First-principles data

Within HSE06+D3, a freestanding sheet of AsGeSe (space group C2/m, no. 12) (1L) is found to have an electron affinity (EA) of 3.8 eV. Br5Na3Tl2 (space group C2/m, no. 12) was studied in mBEEF (remark: doubtful), where its effective mass of electrons equals 0.91 m₀. Within LDA, a Si(Mo)^{0} center in MoSi (space group P4/nmm, no. 129) (Mo-rich case, periodic cell with 32 atoms) (remark: doubtful: it includes the strain energy of another functional's geometry) is found to have a formation energy E_f of 3.0 eV. Co2NiSi4Ti2 (space group P-3m1, no. 164) was studied in LDA (remark: doubtful: it includes the strain energy of another functional's geometry), where its E_f equals -0.6 eV/atom. A V(S)^{0} center in CaMnOS (space group Cmc21, no. 36) (32-atom supercell) was studied in DD-r2SCANH (remark: not the ground state), where its calculated maximum bandgap in the neighbourhood of the Fermi energy equals 2.489 eV, its calculated energy gap between occupied and unoccupied states equals 2.489 eV, its net spin magnetization integrated over the cell equals 40 μ_B and its largest single-site spin moment (m_max) equals 4.236 μ_B. Within r2SCAN+D3(BJ), CuI (space group P-3m1, no. 164) is found to have a volume per atom of 26 Å³/atom. Experiment gives CuI (F-43m) a volume of 29.08 Å³/atom (diffraction). Co6FeNiPd (space group Cm, no. 8) was studied in optB88-vdW (remark: doubtful: it includes the strain energy of another functional's geometry), where its excess enthalpy over a mechanical mixture of C2/m FeCo6Pd2 and C2/m FeCo6Ni2 equals 4.899 meV atom⁻¹. Within MGGAC, the (100) surface of Sr2Ni3 (space group Immm) (6.3 Å film) is found to have an average DOS within approximately ±0.2 eV of the Fermi level of 0.868 states/eV per atom. Ag3Al2Cu3Ni2 (space group Pm, no. 6) was studied in PBEsol, where its calculated bandgap equals 0.0 eV. A Mn(Fe) center in Cs2F6FeRb (space group Fm-3m, no. 225) (1/4 substitution) was studied in PBEsol, where its lattice constant a equals 9.184 Å, its average nearest-neighbor distance at the 6-coordinate dopant site equals 1.929 Å and its relative change in volume per atom equals 0.005 %. Cd2CuGaS2Te2 (space group C2, no. 5) was studied in PET-OMat-S (machine-learned potential), where its Voigt–Reuss–Hill shear modulus equals 19.31 GPa, its Hill-averaged Young's modulus equals 51.17 GPa, its Γ-point frequency of the computational cell's topmost phonon branch equals 286.4 cm⁻¹, its excess enthalpy over a mechanical mixture of I-42m CuCd2GaTe4 and I-42m CuCd2GaS4 equals 25.95 meV atom⁻¹, its Poisson's ratio νH in the Hill approximation equals 0.325 and its vL (polycrystal) equals 3.772 km s⁻¹. AgNi8Y3 (space group R3m, no. 160) was studied in r2SCAN+SOC, where its average DOS within approximately ±0.4 eV of the Fermi level equals 0.804 states/eV per atom. Cl5CsNiRb (space group Imm2, no. 44) was studied in PBEsol, where its effective mass of electrons equals 1.69 m₀. A Ga(Ge) center in GeK3Se3 (space group C2/m, no. 12) (1/4 substitution) was studied in r2SCAN+rVV10, where its substitutional energy equals 0.2 eV. The (101) surface of Ba2LaRh (space group P4/nmm) (8.0 Å film) was studied in SOGGA (remark: doubtful: it includes the strain energy of another functional's geometry), where its surface formation energy equals 0.6 J/m^2. The (11-20) surface of LiNaTe2Zn (space group P3m1, no. 156) (13.3 Å thick) was studied in HSE06, where its calculated lowest direct band-gap energy E_dir equals 2.429 eV. Within HSE06, MnSe8Ti4 (space group F-43m, no. 216) is found to have a largest single-site spin moment (m_max) of 4.320 μ_B. Cd6HgTe7 (space group R3m) was studied in HSE06, where its calculated maximum bandgap in the neighbourhood of the Fermi energy equals 1.048 eV and its calculated energy gap between occupied and unoccupied states equals 1.048 eV. The (11-20) surface of In2S3 (space group R-3c) (9.9 Å film) was studied in r2SCAN, where its calculated bandgap equals 0.9 eV. In the lab, bulk In2S3 (I41/amd) shows a band gap of 2.1 eV. Ag2Al6AsP3Te4 (space group Fmm2, no. 42) was studied in HSE06, where its P–neighbour distance averaged over the 4 closest atoms equals 2.413 Å. Within MVS, the (11-20) surface of Mg4PtSi2 (space group R-3m, no. 166) (4.4 Å thick) is found to have an E_vac − EF of 3.6 eV. A (110)-cut slab of B2Ru (thickness ≈ 7 Å) was studied in vdW-DF-C09, where its E_vac − EF equals 5.4 eV. F substituting for O (6-fold site) in Li3BiO4 (space group P2/c) (4.17% F) was studied in r2SCAN, where its net spin magnetization integrated over the cell equals 1 μ_B and its largest single-site spin moment (m_max) equals 0.232 μ_B. Mg2MnI6 (space group P-31m) was studied in r2SCAN+rVV10, where its E_f equals -1.4 eV/atom.